DFT results

* HfZr2O6 (space group P-3m1): r2SCAN E_f -3.8 eV/atom
* KLiMnCl6 (space group P312): MACE-MPA-0 (machine-learned potential) compression modulus 11 GPa
* Ni3AuSn2 (space group P63/mmc), biaxially strained by +0.75% in the (0001) plane: r2SCAN volume 17 Å³/atom
* CO2 (space group C2/c), at 6 gigapascals: r2SCAN theoretical E_g 7.4 eV
* SnGeSi10 (space group P3m1): r2SCAN compression modulus 87 GPa
* AlB2 (space group P6/mmm), +2% uniaxial strain along [1-100]: LDA volume 8 Å³/atom
* As4SO7 (space group P-1): SOGGA theoretical minimum direct band gap 3.061 eV
* Ti3Ru (space group Fm-3m), at 2.5 gigapascals: r2SCAN magnetization M 0.7 μ_B/atom
* Sr2ScTaO6 (space group P4/mmm), same cell size and shape as Ba2ScTaO6: PBEsol (remark: without LO-TO splitting) ω_max(Γ) 751 cm-1
* TiSnPtTe6 (space group Cm): PBEsol (remark: doubtful: it relaxed to a cell whose proportions differ from the given one's by over 8%) theoretical E_g 0.0 eV
* Cs2LiCoI6 (space group P-3m1): WC volume 35 Å³/atom
* AgInSe2 (space group R-3m), uniaxial [11-20] strain of -1%: r2SCAN volume 22 Å³/atom; vs observed: unstrained AgInSe2 (I-42d): volume 27.00 Å³/atom (diffraction)
* KScS2 (space group C2): r2SCAN0 theoretical E_g 4.7 eV
* Sc4Ti2N (space group I4/mmm): r2SCAN theoretical E_g 0.0 eV
* La2Ni4ZnGa3 (space group P-4m2): vdW-DF average DOS within approximately ±0.2 eV of the Fermi level 0.791 states/eV per atom
* Ti2CN (space group C2/m), uniaxial [100] strain of +1.5%: PBEsol average DOS within approximately ±0.2 eV of the Fermi level 0.321 states/eV per atom, strain energy per atom 2.929 meV atom⁻¹, σ_uniaxial (tensile > 0) 7.068 GPa
* ZrTi2MoN4 (space group R3m), -1% biaxial strain in the (0001) plane: PET-MAD-S 1.6 (machine-learned potential) strain energy per atom 1.894 meV atom⁻¹, half-trace of the in-plane stress tensor (compression negative) -3.019 GPa
* NiCo6Ge (space group P-6m2): PBEsol volume 11 Å³/atom
* L12 FePd3: PBEsol+SOC average DOS within approximately ±0.2 eV of the Fermi level 0.905 states/eV per atom, maximum spin magnetic moment on a single atom 3.246 μB, largest orbital moment magnitude on any atom 0.075 μB; vs observed: ordered moment 2.73 μB (ordered AuCu3 type, for Fe)
* Sr2MnO3 (space group C2/c), biaxially strained by +2% in the (001) plane: r2SCAN (remark: not the ground state) maximum spin magnetic moment on a single atom 4.292 μB, strain energy per atom 5.041 meV atom⁻¹, half-trace of the in-plane stress tensor (compression negative) 2.661 GPa
* CoCu2Sn4 (space group C2/m): r2SCAN theoretical density 8.399 g/cm^3, ⟨d_NN⟩ 2.564 angstrom, cell parameter a 12.33 angstrom, length of lattice vector b 4.083 angstrom, unit-cell parameter c 5.376 angstrom, lattice parameter β (conventional cell) 105.1 deg
* NiCuPTe2 (space group Cmc21), same cell size and shape as PtCuPTe2: r2SCAN ⟨d_NN⟩ 2.517 angstrom, average distance from the Ni site to its 6 nearest neighbors 2.556 angstrom
* Rb4TlH5 (space group R-3m): PBEsol (remark: doubtful: the gap is so narrow that the bands may be crossed or inverted) theoretical E_g 0.1 eV
* Ca2TaTiO6 (space group R3), on the lattice of Ca2TaPbO6: r2SCAN (remark: doubtful: the average over energy may be far from the value at the Fermi level itself, and can even change the other way) average DOS within approximately ±0.2 eV of the Fermi level 0.377 states/eV per atom
* SrHfO3 (space group Cmcm): PBEsol E_f -3.5 eV/atom; vs observed: SrHfO3 (Pnma): formation enthalpy -426.26 kcal/mol, or -3.6969 eV/atom (298 K)
* VNi6Si (space group P4/mmm): mTASK theoretical E_g 0.0 eV
* Mn3Fe2Co2 (space group Fmmm), at 6 gigapascals: PBEsol volume 10 Å³/atom
* SrRu2S6 (space group P-31m): PBEsol polycrystalline shear modulus in the Voigt-Reuss-Hill approximation 51.11 GPa, polycrystalline Young's modulus (Hill) 131.0 GPa, elastic modulus C11 185.3 GPa, elastic modulus C12 101.9 GPa, elastic modulus C13 58.78 GPa, elastic modulus C33 126.2 GPa
* ordered Cd0.125Hg0.375Mg0.5S0.25Se0.75 (space group Cm): N12-SX theoretical minimum direct band gap 1.180 eV
* CoWSb2 (space group P63/mmc): LDA volume 18 Å³/atom
* Ag5BiO5 (space group C2/m): MACE-MPA-0 (machine-learned potential) volume 15 Å³/atom
* ZrNi2Hg3 (space group P6/mmm): LDA volume 17 Å³/atom